1. monoclinic Mg2AlIn3Te8 [C2, monoclinic]: PET-OMAD-S (machine-learned potential) volume 34 Å³/atom
2. SbTaO4 [Pnna]: DFT-HSE06 lattice constant a 5.557 Å, lattice constant b 11.88 Å, lattice constant c 4.977 Å; vs experiment: a = 4.916, b = 11.78, c = 5.542 Å (diffraction, on the paper's own axes)
3. cubic NbW2Mo [Fm-3m, cubic], tantalum at the niobium position (TaNb), dopant: Ta, 25%: DFT-r2SCAN lattice constant a 6.382 Å, mean distance from the doped site to its 8 nearest neighbours 2.766 Å, change in volume per atom -0.028 %
4. monoclinic Sc2Mo2Cr7Co [P21, monoclinic], dopant pair: middle: DFT-HSE06 (remark: doubtful: it includes the strain energy of another functional's geometry) interaction energy of the pair (negative for attraction) -0.240 eV
5. rhombohedral KClF2(11-20) slab [R-3m, rhombohedral], 10.8 Å thick layer: DFT-PBEsol surface energy 0.2 J/m2
6. tetragonal Ta5VSn2 [P-4m2, tetragonal], antimony at the tin position (Sb_Sn), site fraction 1/8: DFT-PBEsol substitution energy -0.3 eV
7. cubic Hf3UN4 [Pm-3m, cubic]: DFT-HSE06 density of states within about 0.4 eV of the Fermi level 0.422 states/eV per atom, highest zone-centre vibration of the computed cell 513.9 cm⁻¹, energy of mixing from UN and HfN in the Fm-3m structure 25.23 meV/atom
8. La4Ag6CuNi [Fmm2]: OFR2 (remark: doubtful: it includes the strain energy of another functional's geometry) energy of mixing from La2Ag3Cu and La2Ag3Ni in the Pmm2 structure 0.652 meV/atom
9. monoclinic Y2Ag2TeS3 [Cm, monoclinic]: DFT-PBEsol volume 23 Å³/atom
10. orthorhombic disodium peroxide (NaO) [Cmce, orthorhombic], (110) facet, 10.7 Å thick layer: WC (remark: doubtful: it includes the strain energy of another functional's geometry) surface energy 0.5 J/m2
11. BiSeBr [P63mc], sheet, 2 layers: MS2 (remark: doubtful) electron affinity 5.2 eV
12. tetragonal LuCu2Si2 [I4/mmm, tetragonal]: r2SCAN-L density of states within about 0.2 eV of the Fermi level 0.202 states/eV per atom
13. monoclinic CsRbH2Br2Cl2 [C2, monoclinic]: PET-OMat-S (machine-learned potential) shear modulus (Hill average) 4.46 GPa, Young's modulus (Hill average) 11.54 GPa, highest zone-centre vibration of the computed cell 1315 cm⁻¹, energy of mixing from CsRbH2Cl4 and CsRbH2Br4 in the I422 structure -5.243 meV/atom, Poisson's ratio (Hill average) 0.293, longitudinal speed of sound in a polycrystal 2.311 km/s
14. tetragonal PtNi5(101) slab [P4/mmm, tetragonal], 12.5 Å thick layer: r2SCAN+rVV10 net moment 0.7 μB/atom
15. tetragonal Y2Pt9Sb [P4/mmm, tetragonal], titanium at the yttrium position (TiY), site fraction 1/4: DFT-HSE06 density of states within about 0.4 eV of the Fermi level 0.334 states/eV per atom
16. monoclinic ScIn4AlN6 [C2, monoclinic], neutral nitrogen vacancy (VN) (next to 3 In and 1 Sc), 36-site supercell: DFT-PBEsol (remark: doubtful: the moment doesn't fit the electron count, so bands are partly filled on this k-mesh) net spin moment of the cell 0.555 μB, largest spin moment on one atom 0.038 μB
17. tetragonal ordered Y4Ge2.5Sn0.5 [I-4, tetragonal], neutral tin on the germanium site (SnGe) (site 1 of 2), 28-site supercell: DFT-r2SCAN mean outward shift of the defect site's first shell of neighbours 0.061 Å, largest shift of a host atom 0.098 Å
18. monoclinic Cd4HgS3Te2(010) slab [Cm, monoclinic], 8.6 Å thick layer: DFT-PBEsol surface energy 0.3 J/m2
19. hexagonal Zr3Ti3CoSe2 [P-62m, hexagonal]: LAK density of states within about 0.4 eV of the Fermi level 0.713 states/eV per atom
20. monoclinic LaCrOSe2 [C2/m, monoclinic]: DFT-PBEsol density of states within about 0.4 eV of the Fermi level 0.112 states/eV per atom, spin polarisation near the Fermi level 62.28 %, largest spin moment on one atom 2.856 μB
21. Rh2O3(II)-type gallium sesquioxide(010) slab, 5.0 Å thick layer: DFT-r2SCAN surface energy 1.6 J/m2
22. orthorhombic V5Ir(100) slab [Cmmm, orthorhombic], 8.5 Å thick layer: r2SCAN+rVV10 work function 5.0 eV
23. monoclinic Ti6In6PN2 [C2/m, monoclinic]: SOGGA11 density of states within about 0.4 eV of the Fermi level 0.579 states/eV per atom
24. monoclinic Ag2In2SiS6 [Cc, monoclinic], gallium at the silicon position (GaSi), site fraction 1/4: DFT (LDA) (remark: doubtful: it includes the strain energy of another functional's geometry) substitution energy 1.2 eV
25. orthorhombic gallium orthotantalate (GaTaO4) [Pnc2, orthorhombic], (110) facet, 8.5 Å thick layer: HISS electron affinity 4.3 eV
26. hexagonal Sr6AlSb2 [P-62m, hexagonal]: BLYP (remark: doubtful: it includes the strain energy of another functional's geometry) energy of formation -0.8 eV/atom
27. orthorhombic Mg2LaNbN4 [Pmn21, orthorhombic], selenium at the nitrogen position (SeN) (site 3 of 3), site fraction 1/16: DFT-PBEsol net spin moment of the cell 0.926 μB, largest spin moment on one atom 0.177 μB
28. tetragonal AuCu2SiS4 [I-42m, tetragonal]: DFT-PBEsol bulk modulus 93 GPa
29. PtNiGe2 [P21/m], (010) surface, 5.4 Å film: DFT-HSE06 (remark: doubtful: it includes the strain energy of another functional's geometry) surface energy 1.4 J/m2
30. Ag3SbO4 [P-43n]: LAK volume 16 Å³/atom
31. KTl2Br3 [Immm], (010) surface, 16.4 Å film: DFT-HSE06 calculated smallest direct gap 3.898 eV
32. monoclinic CoS2Cl2(001) slab [C2/m, monoclinic], 7.0 Å thick layer: DFT-r2SCAN (remark: doubtful: a missing or small moment may come from starting with too little spin, or none) work function 6.1 eV